In6Se7 (P21/m): calculated and measured properties

Band gap: calculated: HSE06 hybrid DFT 0.31 eV; DFT-LDA 0.00 eV; LDA (VWN) 0.00 eV; r2SCAN+rVV10 0.00 eV; HSEsol 0.28 eV; AM05 0.00 eV; evGW0 0.67 eV; DFT (PBEsol) 0.00 eV; rev-vdW-DF2 0.00 eV; r2SCAN meta-GGA 0.18 eV | lab: 0.34 eV (monoclinic, In6Te7 type, indirect); 0.52 eV (thermal activation of intrinsic conductivity)
Direct gap: calculated: HSE06 hybrid DFT 0.31 eV; HSEsol 0.28 eV; evGW0 from r2SCAN 0.67 eV; r2SCAN meta-GGA 0.17 eV | lab: 0.77 eV (smallest direct gap, 300 K, microthermoreflectance); 0.81 eV (smallest direct gap, 20 K, microthermoreflectance)